{"formula": "Mg2O4Ti", "sg": "P-3m1", "measured": "Mg2O4Ti (alloy, Fd-3m): highest zone-centre phonon 728 cm⁻¹ (Raman spectroscopy)", "xc": "DFT (PBEsol)", "remark": "without LO-TO splitting", "highest-frequency Γ mode without LO–TO splitting [1/cm]": 757}
{"formula": "Ba2O6PbSn", "sg": "P4/mmm", "case": "-1.5% biaxial strain parallel to (001)", "xc": "DFT (PBE)", "remark": "doubtful", "density of states within about 0.2 eV of the Fermi energy [states/eV per atom]": 0.068}